Calculated properties

Crystal; Space group; System; experiment; Method; Theoretical Eg (direct) [eV]
rhombohedral ZnGaInO4; R3m; -3% biaxial strain in the (0001) plane, other dimensions held; unstrained ZnGaInO4 (R-3m): band gap = 3.5 eV (single crystal); AM05; 1.443
rhombohedral B7P3As2Sb2; R3m; -; -; B3LYP; 2.595
triclinic SrB2SiS6; P1; -; -; GW (G0W0@HSE06); 4.474
ZnI2; P-3m1; on the lattice of ZnAt2; unstrained ZnI2 (I41/acd): band gap = 4.75 eV; HSE06+D3; 3.346
orthorhombic Na3FrI4; Cmmm; -; -; DD-RSH-CAM; 5.467
MgZn5S4Te2; Cm; -; -; r2SCAN; 1.537
monoclinic Zn4SSeTe2; Cm; +1.5% uniaxial strain along [010]; -; r2SCAN; 0.854
AlN; Fm-3m; -1.2% biaxial strain in the (001) plane; AlN (F-43m): smallest direct gap = 5.93 eV (film, spectroscopic ellipsometry); HSE06; 7.421